Measurements on TaRu (L1_0, P4/mmm) find a density of 14.83 g/cm³. Within GGA-PBE, CsCl-type TaRu is found to have a ρ of 14.65 g/cm3, a cohesive energy E$_{c}$ of 7.72 eV atom⁻¹ and a density of states at the Fermi level of 1.74 per eV per atom.
Tl2MgPdF6 (I4/mmm) was studied in r2SCAN+rVV10, where its ρ equals 7.17 g/cm3 and its cohesive energy E$_{c}$ equals 3.98 eV atom⁻¹.
Measurements on UMoC2 (Pnma) find a volume of 12.54 Å³/atom (diffraction). Within r²SCAN, UMoC$_{2}$ (Pnma) is found to have a cell volume per atom of 12.7 Å3/atom.
Within r²SCAN, Na$_{3}$Au$_{2}$O$_{4}$F (C2/m) is found to have a formation energy from the elements of -1.29 eV atom⁻¹.
Within r2SCAN+rVV10, Cs$_{2}$SrICl$_{3}$ (Pnma) is found to have a calculated electronic band gap of 4.62 eV.
Experiment gives V3O5 (P2/c) a formation enthalpy of -1946 kJ/mol (298 K). Within GGA-PBE, trivanadium pentoxide (Cmcm) is found to have a formation energy from the elements of -2.29 eV atom⁻¹.
In experiments on NbSb2 (C2/m), the density is 8.22 g/cm³ (monoclinic). Within r²SCAN, NbSb2 (C2/m) is found to have a ρ of 8.13 g/cm3, a formation energy with respect to competing phases of -99 meV atom⁻¹, a cohesive energy E$_{c}$ of 4.16 eV atom⁻¹ and a density of states at the Fermi level of 0.12 per eV per atom.
In the lab, MnF2 (P42/mnm) shows a cohesive energy of 294.8 kcal/mol. In the lab, MnF2 (rutile, P42/mnm) shows a density of 3.97 g/cm³ (X-ray density from lattice constants, X-ray diffraction). Within GGA-PBE, manganese(II) fluoride (Fd$\bar{3}$m) is found to have a ρ of 1.60 g/cm3, a formation energy with respect to competing phases of 103 meV atom⁻¹ and a cohesive energy E$_{c}$ of 4.30 eV atom⁻¹.
Mg$_{3}$O(CN$_{2}$)$_{2}$ (R3m) was studied in HSE, where its calculated direct band gap equals 4.11 eV.
Experimentally, Lu2NiMnO6 (P21/c) has a saturation moment per atom of 0.52 μB (2.5 K, magnetometry). Within r2SCAN+U, Lu$_{2}$NiMnO$_{6}$ (P2$_{1}$/c) is found to have a net magnetic moment μ of 0.50 μ_B/atom.
LiZnPS4 (I41) was studied in HSE, where its calculated direct band gap equals 3.04 eV.
As measured, BaZnOS (Cmcm) has a band gap of 3.9 eV (powder, diffuse reflectance). Within GW (G0W0 from r2SCAN), BaZnOS (Cmcm) (start: r²SCAN) is found to have a calculated electronic band gap of 3.84 eV.
Li$_{5}$Mn$_{2}$NbO$_{8}$ (I4/m) was studied in r²SCAN, where its cell volume per atom equals 9.0 Å3/atom.
Within r2SCAN+U, Rb$_{2}$KFeF$_{5}$ (Imm2) is found to have a cell volume per atom of 18.7 Å3/atom.
Ag$_{4}$AuSbTe$_{4}$ (Cc) was studied in r2SCAN+rVV10, where its cell volume per atom equals 26.6 Å3/atom.
Within r²SCAN, U$_{3}$B$_{2}$N$_{2}$ (R$\bar{3}$m) is found to have a formation energy from the elements of -1.04 eV atom⁻¹.
Within r²SCAN, KAg$_{2}$BS$_{3}$ (P2/c) is found to have a ρ of 4.01 g/cm3, a formation energy with respect to competing phases of 38 meV atom⁻¹ and a cohesive energy E$_{c}$ of 3.69 eV atom⁻¹.
Within r2SCAN+rVV10, SnGeSeS (P63mc) is found to have a ρ of 4.93 g/cm3, a formation energy with respect to competing phases of 104 meV atom⁻¹, a cohesive energy E$_{c}$ of 3.61 eV atom⁻¹ and a density of states at the Fermi level of 0.06 per eV per atom.
lithium metavanadate (C2/m) was studied in r2SCAN+U, where its net magnetic moment μ equals 0.00 μ_B/atom.
Within r2SCAN+U, BaPaUO$_{6}$ (P4/nmm) is found to have a cell volume per atom of 17.9 Å3/atom.
KMnCrSe$_{2}$ (I$\bar{4}$m2) was studied in HSE, where its calculated direct band gap equals 0.99 eV and its ρ equals 4.08 g/cm3.
Cs$_{3}$K$_{4}$AsTe$_{2}$ (P6$_{3}$/mmc) was studied in GGA-PBE, where its formation energy from the elements equals -0.70 eV atom⁻¹.
Within r2SCAN+rVV10, Ta2S (P4/nmm) is found to have a ρ of 12.90 g/cm3, a formation energy with respect to competing phases of 50 meV atom⁻¹, a cohesive energy E$_{c}$ of 7.28 eV atom⁻¹ and a density of states at the Fermi level of 0.61 per eV per atom.
Fe$_{3}$B$_{2}$ (Immm) was studied in r²SCAN, where its ρ equals 7.01 g/cm3, its formation energy with respect to competing phases equals 85 meV atom⁻¹, its cohesive energy E$_{c}$ equals 5.44 eV atom⁻¹ and its density of states at the Fermi level equals 0.48 per eV per atom.